compound, space group, system, functional, remark, result, measured
CsClF, I4/mmm, "(110) surface, 6.0 Å film", HISS, -, calculated bandgap energy 5.9 eV, -
Co4Pt5, I4/mmm, "Au substituting for Pt (next to 8 Co and 4 Pt), 1 in 15", PBEsol+DMFT, -, maximum long-time d-shell magnetic moment in the paramagnetic phase 1.443 μB; highest instantaneous on-site magnetic moment of the d electrons 1.861 μB, -
InGaS3, Cmc21, -, r²SCAN+D3(BJ), -, lattice parameter a 3.763 Å; unit-cell edge length b 19.20 Å; lattice parameter c 6.153 Å; ρ 4.194 g/cm3; mean nearest-neighbour (NN) spacing 2.327 Å; mean interlayer d-spacing 9.601 Å, "a = 3.811, b = 19.06, c = 6.194 Å (on the paper's own axes)"
SrLa2, P-3m1, "(10-10) surface, 16.4 Å film", hybrid DFT (HSE06), -, DOS within ~0.2 eV of EF 1.113 states/eV per atom, -
zinc orthotitanate, "Imma, orthorhombic", "neutral zinc vacancy (4-fold site), supercell size: 28 atoms, reference: pure elements", DFT (PBEsol), doubtful, formation energy E_f 5.2 eV, -
ilmenite SnTiO3, -, -, rVV10, -, atomic volume 16 Å3/atom, -
Ta2N, P-31m, "Ge substituting for Ta, 1 in 18", DFT (r2SCAN), -, DOS within ~0.4 eV of EF 0.332 states/eV per atom, -
CsCuCdS2, "Cmme, orthorhombic", -, DFT (PBEsol), -, heat of formation -0.7 eV/atom, -
RbTeS2, "P1, triclinic", -, DFT (PBEsol), -, effective mass of electrons 0.79 m_0, -
ramsdellite-type titanium dioxide, -, "sodium incorporated on the titanium sublattice, site fraction 1/8", DFT (PBEsol), -, substitution energy E_sub 10.3 eV, -
LaRuSn, "C2/m, monoclinic", -, DFT (PBEsol), -, atomic volume 23 Å3/atom, -
ScHfTi2Sb2, "I4mm, tetragonal", "tantalum incorporated on the titanium sublattice, site fraction 1/10", DFT (LDA), doubtful: it includes the strain energy of another functional's geometry, substitution energy E_sub 0.5 eV, -
Ba5Bi2O2, C2/m, -, hybrid DFT (HSE06), -, lattice parameter a 14.30 Å; unit-cell edge length b 5.624 Å; lattice parameter c 8.130 Å; ρ 5.987 g/cm3; mean nearest-neighbour (NN) spacing 2.753 Å; β (conventional cell) 105.4 °, -
(010)-oriented YScInN3 surface, "Pmmn, orthorhombic", slab thickness = 9.4 Å, DFT (PBEsol), -, CBM depth below vacuum 2.7 eV, -
TiSnPt2Se8, "P3m1, trigonal", -, r²SCAN+SOC, -, DOS within ~0.4 eV of EF 0.193 states/eV per atom, -
(001)-oriented Mg2LaY2 surface, "Cmcm, orthorhombic", slab thickness = 8.2 Å, DFT (r2SCAN), -, mean nearest-neighbour (NN) spacing 3.293 Å; distance between the top and bottom atomic planes of the slab 5.644 Å; shortest nearest-neighbor distance 3.190 Å, -
MgCd2Hg2Te5, "F222, orthorhombic", "antimony incorporated on the tellurium sublattice (next to 4 Hg), site fraction 1/15", DFT (r2SCAN), -, calculated width of the largest electronic gap close to EF 0.548 eV; calculated energy gap between occupied and unoccupied states 0.000 eV, -
V3MoGe8, "Immm, orthorhombic", -, DFT (PBEsol), -, heat of formation -0.2 eV/atom, -
Cu2ZnSnS4, I-42m, "Fe substituting for Zn, 1 in 4", DFT (PBEsol), -, total magnetic moment per cell 3.999 μB; max. atomic spin moment ms 2.932 μB, -
(110)-oriented Zr4AuIn3 surface, "P4/mmm, tetragonal", slab thickness = 11.0 Å, vdW-DF3-opt1, -, work function φ 4.0 eV, -
MgSc5Ir4, "P4/mmm, tetragonal", -, HSEsol, -, DOS within ~0.2 eV of EF 0.258 states/eV per atom, -
ScBiO4, Cmmm, -, hybrid DFT (HSE06), doubtful, calculated width of the largest electronic gap close to EF 1.933 eV, -
Cd4ZnSe2S3, P1, -, hybrid DFT (HSE06), -, average distance between Se and its 4 nearest neighbours 2.626 Å, -
pyrochlore lutetium pyrogermanate, -, "gallium incorporated on the germanium sublattice, site fraction 1/8", DFT (r2SCAN), -, substitution energy E_sub 1.7 eV, -